DFT results

## trigonal Nb2CN in P-3m1, (11-20) surface plane, 10.5 Å thick
DFT (LDA) results
vacuum work function: 4.31 eV

## Cu2Sb, (001) slab, t ≈ 12 Å, outermost Sb atoms replaced with Pb
DFT (PBE) results
vacuum work function: 3.95 eV

## trigonal AuCoAs2 in P-3m1, (10-10) surface plane, 6.7 Å thick
DFT (PBE) results
vacuum work function: 4.78 eV

## rhombohedral graphite (C) in R-3m, nanosheet, 1L
DFT (LDA) results
vacuum work function: 4.49 eV
observed: C (graphene, P63/mmc): work function = 4.34 eV (monolayer, film)

## Ta2VSi6 in C222, (001) surface, 19.6 Å film
vdW-DF results
vacuum work function: 3.95 eV

## MoSeTe in Pm, sheet, 2 layers
rev-vdW-DF2 results
remark: doubtful
vacuum work function: 4.58 eV

## rhombohedral Mg in R-3m, (10-11) surface plane, 11.0 Å thick
DFT (LDA) results
vacuum work function: 3.27 eV
observed: Mg (P63/mmc): work function = 3.68 eV (polycrystal, photoelectric)

## tetragonal Na2Au in I4/mcm, (100) surface plane, 14.8 Å thick
r2SCAN+SOC results
vacuum work function: 2.49 eV

## TiW in Cmmm, (100) surface, 6.3 Å film
DFT (PBE) results
vacuum work function: 3.67 eV

## rhombohedral InGaSe3 in R3m, nanosheet, 2 monolayers
PBE+D4 results
remark: doubtful
vacuum work function: 6.14 eV

## orthorhombic TiTaSi2 in Immm, (100) surface plane, 7.1 Å thick
DFT (PBE) results
vacuum work function: 4.04 eV

## NiSe, (11-20) slab, t ≈ 10 Å, outermost Se atoms replaced with S
PBE+D2 results
vacuum work function: 5.17 eV